Simulation summary

With GLLB-SC, we obtain for indium gallium nitride (InGa5N6) in Cm (uniaxially strained by +2% along [001]) an electron band mass of 0.15 m₀.

Calculations on silver manganese fluoride (AgMnF3) in Pm-3m with DFT-PBEsol (remark: not the ground state; doubtful) yield a density of states within about 0.4 eV of the Fermi energy of 0.276 states/eV per atom.

Calculations on Zn2SnGeO6 in R3 with DFT-PBEsol yield an a-axis lattice constant of 5.161 angstrom, a c of 13.58 angstrom, a volumetric mass density of 6.649 g/cm^3, a mean NN distance of 1.944 angstrom, a minimum first-shell coordination distance d_min of Ge of 1.894 angstrom and a longest center-to-vertex distance in the Ge coordination polyhedron of 1.948 angstrom.

Calculations on barium aluminum hafnium oxide (BaAl2HfO6) in R32 with DFT-PBE yield a calculated band-gap energy of 3.22 eV.

Experiment gives unstrained Ga2O3 (α, corundum, R-3c) a band gap of 5.1 eV. Calculations on α-Ga2O3 (+3% isotropic strain within the (0001) plane) with GW (G0W0@PBE) yield a calculated band-gap energy of 3.77 eV.

Calculations on ordered GeS0.75Se1.25 in C2 (-1% isotropic strain within the (001) plane) with DFT-PBE (remark: doubtful) yield an electron band mass of 1.51 m₀.

Calculations on Tl2CuInCl6 in P-3m1 with MACE-MPA-0 (machine-learned potential) yield a formation energy of -1.02 eV/atom.

When In3PAs2 (alloy, F-43m) is measured, the band gap is 0.7 eV (0 K, transmission edge and photoluminescence). With HSE03, we obtain for In3PAs2 in P3m1 a calculated band-gap energy of 0.53 eV.

Calculations on the Mn-Ta compound MnTa in Cmmm with DFT-PBEsol yield a net spin moment of 0.21 μB per atom.

Calculations on L12 AuCu3 with DFT-PBEsol (remark: doubtful) yield a mean Fermi velocity ⟨vF⟩ of 8.245 10⁵ m/s.

As measured, unstrained GeO2 (P42/mnm) has a volume of 9.22 Å³/atom (diffraction). Calculations on GeO2 in C2/c (+0.8% biaxial strain in the (001) plane) with DFT-PBE yield an average volume per atom of 16.8 Å³/atom.

With DFT-PBEsol, we obtain for Zr3GeO8 in Pmmm a formation energy of -3.01 eV/atom.

In experiments on unstrained TlCl (phase not stated), the electron mass is 0.551 m_e (polaron mass, at 5 K or lower, cyclotron resonance). Calculations on thallium chloride (TlCl) in Cmcm (-0.5% isotropic strain within the (100) plane) with DFT-PBEsol yield an electron band mass of 0.28 m₀.

Calculations on ordered Hg0.5Zn0.5S in P3m1 (uniaxially strained by +0.8% along [0001]) with rSCAN yield a calculated band-gap energy of 0.77 eV.

Calculations on Ag3PO3 in R3c with MACE-MPA-0 (machine-learned potential) yield an elastic constant C44 of 8.53 GPa, a Poisson's ratio νH in the Hill approximation of 0.404, a longitudinal sound velocity vl (polycrystalline) of 3.680 km s⁻¹, a polycrystalline shear wave velocity of 1.476 km s⁻¹ and a Debye temperature from elastic constants of 206.3 K.

With DFT-PBE, we obtain for Cd3SSe2 in P-3m1 a calculated band-gap energy of 0.00 eV.

With DFT (LDA), we obtain for sodium silver chloride (Na4AgCl5) in Immm (remark: doubtful) a harmonic mean of the directional hole effective masses of 1.537 m₀.

With DFT-PBEsol, we obtain for a sheet of MoTe2 (-1.6% uniaxial strain in its plane, at right angles to a shortest lattice vector) a lowest zone-center optical phonon frequency (negative if imaginary) of 117.8 1/cm.

As measured, unstrained H4Pb2CuO4Cl2 (P4mm) has a volume of 14.63 Å³/atom (diffraction). Calculations on H4Pb2CuO4Cl2 in P4mm (-1% biaxial strain in the (001) plane) with DFT-PBEsol yield an average volume per atom of 14.1 Å³/atom.

Calculations on CdB2CGe in Ima2 (at a pressure of 9 GPa) with vdW-DF-cx yield a density of states within about 0.2 eV of the Fermi energy of 0.201 states/eV per atom.

With DFT-PBEsol, we obtain for Pt8GeSi7 in Cm (+1% biaxial strain in the (010) plane, other dimensions held) a density of states within about 0.4 eV of the Fermi energy of 0.258 states/eV per atom, an E_strained − E_unstrained of 4.002 meV/atom and an average in-plane normal stress (+ tensile, − compressive) of 4.035 GPa.

When unstrained ZnS (F-43m) is measured, the highest zone-centre phonon is 276.9 cm⁻¹ (inelastic neutron scattering at room temperature). With DFT-PBE, we obtain for wurtzite ZnS (+2.4% isotropic strain within the (0001) plane) (remark: without LO-TO splitting) a top zone-centre optical mode of 315 1/cm.

With DFT-PBE, we obtain for magnesium iron oxide (MgFeO2) in Pmmm a net spin moment of 0.00 μB per atom.

Calculations on calcite-type FeCO3 (↑↓↑↓ spin stacking of (10-10) planes) with rVV10 (remark: doubtful: it includes the strain energy of another functional's geometry) yield a ΔE relative to the FM-initialized calculation of -53.88 meV per Fe atom.